Simulation summary

HSE06 hybrid DFT gives gold copper gallium selenide (AuCuGa$_2$Se$_4$) (I-4) (at the lattice parameters of AuCuIn$_2$Se$_4$) a calculated smallest direct gap of 0.530 eV.

HSE06 hybrid DFT gives silver tetrathiophosphate (I-42m) a calculated smallest direct gap of 2.459 eV. When Ag3PS4 (Pmn21) is measured, the optical gap is 2.43 eV (at room temperature, by diffuse reflectance).

sX-LDA predicts that CuC$_4$N$_3$ (Ima2) (at the lattice parameters of AgC$_4$N$_3$) has a calculated smallest direct gap of 4.514 eV.

vdW-DF-C09 gives HAlO2 (R3m) a calculated smallest direct gap of 6.209 eV.

DFT-LDA predicts that ordered MgS$_{0.5}$Te$_{0.5}$ (P3m1) ([0001] axis strained uniaxially by -1%) has a calculated smallest direct gap of 1.489 eV.

HSE06 hybrid DFT predicts that cesium rubidium sodium antimonide (Cs$_3$RbNa$_2$Sb$_2$) (P3m1) has a calculated smallest direct gap of 0.937 eV.

HSE06 hybrid DFT gives calcium indium chloride (CaInCl$_3$) (Cmcm) a calculated smallest direct gap of 4.427 eV.

r2SCAN+rVV10 predicts that ordered Hf$_{0.5}$Zr$_{0.5}$S$_2$ (C2/m) (-4.5% [010] uniaxial strain, lateral dimensions fixed) has a calculated smallest direct gap of 0.831 eV.

DD-r2SCANH+SOC gives sodium silver fluoride (NaAgF$_2$) (R-3m) a calculated smallest direct gap of 6.887 eV.

vdW-DF3-opt2 predicts that indium aluminum arsenide (In$_2$AlAs$_3$) (Imm2) (at the lattice parameters of In$_2$AlP$_3$) has a calculated smallest direct gap of 0.733 eV.

DFT (PBEsol) gives mercuric selenide (P3$_2$21) ([1-100] axis strained uniaxially by -2.25%) a calculated smallest direct gap of 0.625 eV. In the lab, unstrained HgSe (F-43m) shows a band gap of 0.0 eV (zero-gap material).

MN15 predicts that MgCu$_2$GeTe$_4$ (I-42m) has a calculated smallest direct gap of 2.372 eV.

WC gives scheelite scandium vanadate (biaxially strained by -1.5% in the (001) plane) a calculated smallest direct gap of 2.347 eV. When unstrained ScVO4 (I41/amd) is measured, the optical gap is 3.49 eV (77 K, lowest band of the luminescence excitation spectrum).

r2SCAN0 gives δ-gallium(II) selenide ([1-100] axis strained uniaxially by -1%) a calculated smallest direct gap of 2.849 eV. Experiment gives GaSe (P63mc) a band gap of 3.5 eV (film, 1 layer, 77 K, scanning tunnelling spectroscopy).

M06-SX predicts that germanium(IV) bromide (I-42m) has a calculated smallest direct gap of 4.964 eV.

HISS+SOC gives PdSe2Br2Cl4 (P-1) (at 4 GPa) a calculated smallest direct gap of 3.292 eV.

HSE06 hybrid DFT gives Cu$_2$CaSiS$_4$ (I-42m) a calculated smallest direct gap of 3.254 eV.

HSE06 hybrid DFT predicts that CaZnOS (P63mc) (+1.5% uniaxial strain along [11-20], other dimensions held) has a calculated smallest direct gap of 3.964 eV. In the lab, CaZnOS (P63mc) shows an optical gap of 4.5 eV (the peak of the host exciton's band, not its onset, at 10 K, by luminescence excitation spectroscopy, on a powder).

r2SCANh predicts that MgCaO2 (Pmmn) has a calculated smallest direct gap of 5.901 eV.

DFT (PBEsol) gives cubic perovskite HgCsF$_3$ (biaxially strained by -2.4% in the (111) plane) a calculated smallest direct gap of 2.610 eV.

HSEsol gives Sn2Cd2SSe3 (R3m) (on the lattice of Sn2Ge2SSe3) (remark: doubtful: the gap is so narrow that the bands may be crossed or inverted) a calculated smallest direct gap of 0.679 eV.

HSE06 hybrid DFT gives AlGa$_2$P$_2$Sb (Cm) (at the lattice parameters of Ga$_2$AlP$_2$As) a calculated smallest direct gap of 1.283 eV.

M05-2X gives BiSc$_3$SeTe$_5$ (Cm) (biaxially strained by -1% in the (100) plane) a calculated smallest direct gap of 3.622 eV.

HSE06 hybrid DFT predicts that zinc-blende magnesium selenide (F-43m) (at p = 1.5 GPa) has a calculated smallest direct gap of 3.790 eV. When MgSe (zincblende, F-43m) at ambient pressure is measured, the band gap is 4.0 eV.